Crystal & Space group & Case & observed & Functional & Calculated band gap [eV] \\
\hline
MgGeN2 & R-3m, #166 & uniaxial strain ε = -1% along [11-20] & MgGeN2 (Pna21): band gap = 4.28 eV (film, optical transmittance) & LDA & 2.2 \\
WAgGa & P4/nmm, #129 & - & - & HSE12 & 0.0 \\
InAl5As3P3 & P3m1, #156 & biaxially strained by -3% in the (0001) plane & - & r²SCAN & 0.5 \\
Ga2Al3P2Sb3 & R3m, #160 & at 1.5 gigapascals & - & r²SCAN & 0.8 \\
stannite Cu2HgGeS4 & I-42m, #121 & - & Cu2HgGeS4 (high-temperature orthorhombic, Pmn21): band gap = 1.6 eV & HSE12s & 1.4 \\
InGaPAs & P2221 & - & - & HSE06 & 1.1 \\
BaS3 & Aea2 & - & BaS3 (P-421m): band gap = 2.51 eV (nanostructure, diffuse reflectance) & HSE06 & 2.2 \\
Sn3SSe5 & R3, #146 & +1.2% shear, axes [1-100] and [11-20] & unstrained Sn3SSe5 (alloy, P-3m1): optical gap = 1.41 eV (300 K, piezoreflectance) & LDA & 0.5 \\